Calculated properties

LiOsCl6 (C2/m), neutral H interstitial, 32-atom cell; PBE0 (remark: doubtful); computed widest gap near the Fermi level 1.086 eV
Ag5Cu4 (P31m), (10-10) slab, 16.5 Å thick; LDA (remark: doubtful: it includes the strain energy of another functional's geometry); surface energy 1.41 J/m2
Sc2RuGeSi (C2/m); HISS; density of states within about 0.2 eV of the Fermi level 0.322 states/eV per atom
hexagonal VB2, cobalt substitutional on vanadium, 25% Co doping; WC; density of states within about 0.4 eV of the Fermi level 0.477 states/eV per atom
Rh2In9 (P21/c), (001) slab, 4.8 Å thick; r2SCAN; mean distance to the nearest neighbour 2.618 Å; distance between the film's outermost nuclei 5.049 Å; shortest distance between two atoms 2.586 Å
Na2HgSnSe4 (I-4); PBEsol; lowest optical phonon at the zone centre (negative if imaginary) 28.42 cm⁻¹
ZrRuIn, (010) surface slab, ~12 Å thick ({001} of the parent tetragonal lattice), outermost In replaced by Ga; HSE06; computed band gap 0.00 eV
Hf4CN3 (P4/mmm), (110) surface, 11.3 Å film; HSE06; work function 2.18 eV
CsKZnSn (Amm2), sodium substitutional on potassium, site fraction 1/8; r2SCAN; computed widest gap near the Fermi level 0.602 eV; computed gap between filled and empty levels 0.602 eV
rock salt LaSe; r2SCAN; lattice constant a 6.107 Å; density 6.353 g/cm³; mean distance to the nearest neighbour 3.054 Å; mean distance from Se to its 6 nearest neighbours 3.054 Å; vs experimental value: a = 6.063 Å (X-ray diffraction)
W5Si3 (C2/c), bismuth substitutional on tungsten (15-fold site), site fraction 1/20; PET-OMAD-S (machine-learned potential); substitution energy 4.45 eV
La2YLu3O9 (P3m1), barium substitutional on lutetium (site 2 of 3), site fraction 1/9; PBEsol; net spin moment of the cell 1 μB; largest spin moment on one atom 0.159 μB